Simulation summary

Experimentally, AsI3 (R-3) has a formation enthalpy of -58.2 kJ/mol, or -0.151 eV/atom (D0_5, trigonal, 298 K). At the RPBE level, AsI3 (space group R-3) (remark: it relaxed far from the starting structure) shows an E$_{f}$ of -0.23 eV atom⁻¹.

According to PET-OMATPES (a learned potential that was trained on r2SCAN), at its own relaxed structure and not DFT's, Heusler Ru$_{2}$TiSn has an E$_{f}$ of -0.65 eV atom⁻¹.

At the optB86b-vdW level, K$_{2}$ZnSn$_{2}$Se$_{6}$ (potassium zinc tin selenide) (space group P4/ncc) shows an E$_{f}$ of -0.72 eV atom⁻¹.

Experimentally, ZrI3 (phase not stated) has a formation enthalpy of -397.48 kJ/mol (298 K). At the vdW-DF3-opt2 level, ZrI$_{3}$ (zirconium iodide) (space group Pmmn) shows an E$_{f}$ of -0.96 eV atom⁻¹.

In the lab, Co2FeGe (Fm-3m) shows a formation enthalpy of -46 kJ/mol (give or take 0.022, at 298 K, by direct synthesis calorimetry). At the LDA level, full-Heusler Co$_{2}$FeGe shows an E$_{f}$ of -0.13 eV atom⁻¹.

Experimentally, Mg2SiO4 (Pnma) has a formation enthalpy of -2173 kJ/mol (forsterite, 298.15 K). According to BEEF-vdW, forsterite (Mg$_{2}$SiO$_{4}$) (space group Pnma) has an E$_{f}$ of -2.86 eV atom⁻¹.

According to HSE06, cubic CsSnCl$_{3}$ has an E$_{f}$ of -1.50 eV atom⁻¹.

According to BEEF-vdW, LuPd3 (space group Pm-3m) has an E$_{f}$ of -0.88 eV atom⁻¹.

At the LDA level, Pb3(B3O7)(NO3) (space group Pnma) shows an E$_{f}$ of -1.88 eV atom⁻¹.

As measured, TaMn2 (P63/mmc) has a formation enthalpy of -43 kJ/mol (give or take 0.026, by direct synthesis calorimetry). According to optB86b-vdW, TaMn2 (space group P63/mmc) has an E$_{f}$ of -0.27 eV atom⁻¹.

At the optB86b-vdW level, BaCuTeF (space group P4/nmm) shows an E$_{f}$ of -2.02 eV atom⁻¹.

At the rVV10 level, Pd$_{2}$HfIn intermetallic (space group Fm$\bar{3}$m) shows an E$_{f}$ of -0.64 eV atom⁻¹.